Calculated properties

## orthorhombic barium metatantalate in Pbam, no. 55
DFT (PBEsol) results
mean atomic volume: 14 Å^3/atom

## tetragonal Ti$_2$Ru$_2$NiCuAl$_2$ in P$\bar{4}$m2, no. 115
SevenNet-l3i5 (machine-learned potential) results
minimum optical phonon frequency ω$_{min}$ at the Γ point (imaginary modes negative): 46.48 cm^-1

## monoclinic ordered AgAlS$_{0.5}$Se$_{1.5}$ in C2, no. 5
r2SCAN meta-GGA results
remark: doubtful
hole eff. mass (directional harmonic avg.): 0.592 m_e

## tetragonal trititanium aluminide in I4/mmm, no. 139
HISS results
mean atomic volume: 16 Å^3/atom
expt.: Ti3Al (P63/mmc): volume = 16.72 Å³/atom (300 K, diffraction)

## LaZrPt2Ge2 in P-3m1
r2SCAN meta-GGA results
N(E) within ~0.2 eV of E$_F$: 0.437 states/eV per atom
unscreened plasma energy averaged over polarisation directions: 3.655 eV
basal-plane Drude plasma energy ħω_p: 3.460 eV
intraband plasma frequency ω$_p$ (E ∥ c): 4.017 eV
orientationally averaged ρλ figure of merit: 20.41 10⁻¹⁶ Ω m²
basal-plane ρλ: 22.77 10⁻¹⁶ Ω m²

## tetragonal ZrGe$_5$Ta$_2$C$_2$ in I4/mmm, no. 139
HISS results
remark: doubtful: the cell and its end members may not have kept one structure
formation energy referenced to the Pm$\bar{3}$m phases of Zr$_3$TaC and Ge$_3$TaC: -175.7 meV per atom

## hexagonal ordered TiPdIn$_{0.5}$Ga$_{0.5}$ in P$\bar{6}$m2, no. 187
PET-OMAD-S (machine-learned potential) results
remark: without LO-TO splitting
highest-frequency Γ mode without LO–TO splitting: 264 cm^-1

## cubic LiCuSe in F$\bar{4}$3m, no. 216
DFT (PBEsol) results
calculated minimum vertical band gap: 0.470 eV

## orthorhombic PtCo$_2$NiGe$_2$ in Pmm2, no. 25
r2SCAN meta-GGA results
magnetization M: 0.3 μB per atom

## trigonal ordered Mg$_{0.5}$Zn$_{0.5}$S in P3m1, no. 156, at 8 GPa
r2SCAN meta-GGA results
ΔV/V$_0$: -9.103 %

## monoclinic ordered SnS$_{1.75}$Te$_{0.25}$ in Pm, no. 6
rVV10 results
remark: without LO-TO splitting
highest-frequency Γ mode without LO–TO splitting: 315 cm^-1

## KGeH3 in P21/m
r2SCAN meta-GGA results
enthalpy of formation: -0.2 eV/atom

## MgTaCu2 in P4/mmm
MACE-MPA-0 (machine-learned potential) results
elastic stiffness coefficient c$_{44}$: 76.45 GPa
Poisson's ratio (Voigt–Reuss–Hill average): 0.322
longitudinal sound velocity v$_l$ (polycrystalline): 4.345 km/s
aggregate shear-wave velocity V$_S$: 2.225 km/s
Debye temperature Θ$_D$ from the average sound velocity: 300.2 K

## In4N2PAs in I-4, +3% biaxial strain in the (001) plane, other dimensions held
r2SCAN+rVV10 results
E(ε) − E(0): 21.43 meV per atom
mean in-plane stress (negative in compression): 5.393 GPa

## hexagonal AlNiP in P6$_3$/mmc, no. 194, on the lattice of MgNiP
DFT-LDA results
magnetization M: 0.0 μB per atom

## orthorhombic Sc$_2$Se$_2$Te in Immm, no. 71
AK13 results
m$_e$*: 1.01 m_e